According to PBEsol, the (010) surface of ZrMoIr2Si2 (space group Pmc2_1) (slab thickness = 14.5 Å) has a density of states within about 0.2 eV of the Fermi energy of 0.698 states/eV per atom.
When Co (cubic close-packed (fcc), nanocrystalline, Fm-3m) is measured, the ordered moment is 1.8 μB (film, 21.6 nm, for Co, 300 K, SQUID magnetometry). At the PW91 level, fcc Co shows a density of states within about 0.2 eV of the Fermi energy of 1.181 states/eV per atom, a Fermi-surface average of vF of 3.707 10⁵ m/s, a near-EF spin polarization of -73.69 % and a maximum local spin moment of 1.690 Bohr magnetons.